Compound; Symmetry; System; Method; Remark; Result; expt.
monoclinic In4TeSe2S; Cm, no. 8; -; LDA; -; theoretical band gap 0.35 eV; -
monoclinic GeSi2N4; P21/m, no. 11; -1% (001) biaxial strain; PBEsol; -; cell volume per atom 11.1 Å³/atom; -
rhombohedral Cs4SnTeS3; R3m, no. 160; -; HSEsol; -; theoretical band gap 2.73 eV; -
CuPt-ordered In2PAs; -; uniaxial [0001] strain of -1%; r2SCAN; -; theoretical band gap 0.53 eV; -
monoclinic MgMo4Al; C2/m, no. 12; +2.4% (001) biaxial strain; PBEsol; -; cell volume per atom 16.3 Å³/atom; -
rhombohedral ZrWSiN; R3m, no. 160; -; PBE; -; theoretical band gap 0.00 eV; -
trigonal CrSSe; P3m1, no. 156; +0.5% (0001) biaxial strain; rev-vdW-DF2; -; "a-axis lattice constant 3.408 angstrom; unit cell dimension c 21.90 angstrom; theoretical density 4.917 g/cm³; ⟨dNN⟩ 2.398 angstrom; shortest Cr–neighbor distance in the first coordination shell 2.322 angstrom; largest Cr–ligand distance in the first coordination shell 2.506 angstrom"; -
rhombohedral Cu5NiO8; R-3m, no. 166; -; PBE; doubtful; electronic DOS in a window of about ±0.4 eV centered on the Fermi energy 0.746 states/eV per atom; -
B1 SrO; -; -; MACE-MPA-0 (machine-learned potential); -; energy difference ΔE with respect to the P63/mmc phase -73.78 meV/atom; -
3R-MoS2; -; uniaxial [11-20] strain of +3.6%; LDA; -; lowest zone-centre optic mode frequency (negative when imaginary) 287.8 1/cm; -
rhombohedral ZrMoMn2Ru4; R-3m, no. 166; +1.5% (0001) biaxial strain, out-of-plane dimension fixed; PET-OMat-S (machine-learned potential); -; "strain-induced change in total energy 9.948 meV/atom; average in-plane stress (tensile positive) 6.837 GPa"; -
LiVF3; R-3; +1% biaxial strain in the (0001) plane, other dimensions held; WC; -; theoretical minimum direct band gap 2.134 eV; -
wurtzite InN; -; -; r2SCAN; without LO-TO splitting; top zone-centre optical mode 571 1/cm; InN (F-43m): highest zone-centre phonon 457 cm⁻¹ (film, Raman scattering)
tetragonal Sn2Cd2Se3Te; P4/mmm, no. 123; -; r2SCAN; -; theoretical band gap 0.00 eV; -
MgLiSn; F-43m; -; r2SCAN; -; "second-order elastic constant C44 16.79 GPa; isotropic Poisson ratio (VRH) 0.323; longitudinal acoustic velocity (polycrystalline average) 3.868 km/s; shear sound speed (polycrystalline) 1.976 km/s; θD from the mean sound velocity 236.1 K"; -
tetragonal Cd2HgTe3; I-4m2, no. 119; -1.6% (001) biaxial strain; PBEsol; -; "strain-induced change in total energy 2.413 meV/atom; average in-plane stress (tensile positive) -0.668 GPa"; -